Compound  Symmetry  System  Functional  Remark  Result  experiment
wurtzite GaAs  -  biaxial ε_∥ = -3%, (11-20) plane  MS2  -  m_e* 0.14 m₀  unstrained GaAs (zinc blende, F-43m): electron mass = 0.067 m_e (0 K)
cubic perovskite SrFeO3  Pm-3m  -  SCAN  -  atomic volume 11.2 A^3/atom  -
Bi2GeN2O2  P-3m1  -  vdW-DF-C09  -  atomic volume 17.6 A^3/atom  -
AlCdPt6  P4/mmm  at the lattice parameters of Pt6InAl  HSEsol  -  calculated E_gap 0.00 eV  -
hexagonal close-packed Ta  -  -  LDA  -  atomic volume 17.7 A^3/atom  Ta (P-421m): volume = 18.44 Å³/atom (295 K, diffraction)
WCa3O6  P21/c  P = 3 GPa  PBEsol  -  atomic volume 12.5 A^3/atom  WCa3O6 (P21/c) at ambient pressure: volume = 12.91 Å³/atom (diffraction)
WTi5  P6/mmm  -  MACE-MPA-0 (machine-learned potential)  without LO-TO splitting  highest-frequency Γ mode without LO–TO splitting 229 cm⁻¹  -
CrPbF6  Fm-3m  -  PBEsol  without LO-TO splitting  highest-frequency Γ mode without LO–TO splitting 614 cm⁻¹  -
PbZnCdO4  P2/m  -  PBEsol  -  optical reflectance for 589 nm light 20.91 %; refractive index n (λ = 589 nm) 2.566; imaginary refractive index (589 nm) 0.512; refractive index n (λ = 193 nm) 2.137; imaginary refractive index (193 nm) 1.066  -
Sb2STe2  P2/m  uniaxial [010] strain of +1%  rev-vdW-DF2  -  optical reflectance for 589 nm light 70.93 %; refractive index n (λ = 589 nm) 4.071; imaginary refractive index (589 nm) 5.504; refractive index n (λ = 193 nm) 1.339; imaginary refractive index (193 nm) 1.413  -
CrPtPdNi  P2/m  -  PBEsol  -  distance from platinum to the closest atom in its first coordination shell 2.630 Å; distance from Pt to its farthest first-shell neighbor 2.690 Å  -
Al4N2AsSb  Pmm2  biaxial ε_∥ = -2%, (100) plane  r2SCAN  doubtful: the k-mesh, or the interpolation on it, may be too coarse  cell length a 3.432 Å; density 4.248 g/cm³; average nearest-neighbor distance ⟨d_NN⟩ 2.084 Å; distance from antimony to the closest atom in its first coordination shell 2.589 Å; distance from Sb to its farthest first-shell neighbor 2.701 Å; out-of-plane strain normal to (100) 2.846 %  -
Cd3Mg3S2Se4  P3m1  -  N12  -  m_e* 0.17 m₀  -
hexagonal HgO  -  -  r²SCAN+rVV10  -  elastic stiffness constant C44 17.22 GPa; VRH Poisson's ratio 0.340  -
C3H4I2O2  P21/c  -  HSE06+D3  -  calculated E_gap 3.98 eV  -
Mn5In  Cmmm  -  LDA  doubtful: it includes the strain energy of another functional's geometry  ΔH_f 0.19 eV per atom  -